## orthorhombic UMgB2O7 (Pbcm, #57)
r2SCAN results
B/G: 2.59
compressional wave velocity: 5.58 km/s
shear-wave speed c_s: 2.82 km/s
average sound velocity: 3.16 km/s
Debye temperature: 401 K
minimum lattice contribution to the thermal conductivity: 1.1 W/m·K

## tetragonal Co6BaAs4 (I4/mmm, #139)
r2SCAN results
worst-axis resistivity scaling figure of merit ρ_0 × λ: 38.3 ×10⁻¹⁶ Ω m²

## C9H11ClFNPd (P-1)
r²SCAN+rVV10 results
volume: 10 Å³ per atom
experiment: volume 10.17 Å³/atom (110 K, diffraction)

## monoclinic CoSbTe (P2/m, #10)
r2SCAN results
average volume of cobalt atoms by Bader partitioning: 13.0 Å³
average volume of antimony atoms by Bader partitioning: 24.3 Å³
average volume of tellurium atoms by Bader partitioning: 25.6 Å³

## tetragonal Ga8Pd4Y (I4/mmm, #139)
r2SCAN results
NN Pd–Ga separation: 2.60 Å
NN Ga–Ga separation: 2.63 Å
NN Y–Ga separation: 3.05 Å

## orthorhombic Sn2InRh (Cmcm, #63)
r2SCAN results
unscreened Drude plasma energy: 3.79 eV
lowest bare plasma energy over all polarisations: 3.49 eV
lowest plasmon excitation energy: 14.36 eV
localized surface plasmon resonance quality factor −ε_1/ε_2 at 633 nm: 0.04
α_s (opaque sample): 40 %
luminous transmittance of a 10 nm thick film: 17 %

## triclinic EuHP4O12 (P-1, #2)
r2SCAN results
spacing between the uppermost valence band and the next one of like spin: 0.00 eV
absolute VBM↑–VBM↓ separation: 0.34 eV

## ScPd4Au (Cmmm)
r2SCAN results
DOS(E_F) (with SOC): 0.29 per eV per atom